Computed values

Q: What does Boltzmann equation in r²SCAN+U give for delafossite cuprous chromite (remark: without scattering by spins)?
A: The r2SCAN+U Boltzmann-transport phonon thermal conductivity anisotropy factor (highest/lowest direction) at room temperature is 1.18, the lattice thermal conductivity along the least conductive direction at room temperature (BTE, r2SCAN+U) is 62.26 W/(m K) and the average lattice thermal conductivity at room temperature (r2SCAN+U) is 65.96 W/(m K).
In experiments on it, the thermal conductivity is 5.5 W/(m K) (polycrystal, 300 K).

Q: What does full matrix elements in PBEsol, on HSE06's bands give for Cs₃Au₃P₂ (#166)?
A: The hole mobility μh (full matrix elements) is 8 cm²/(V s).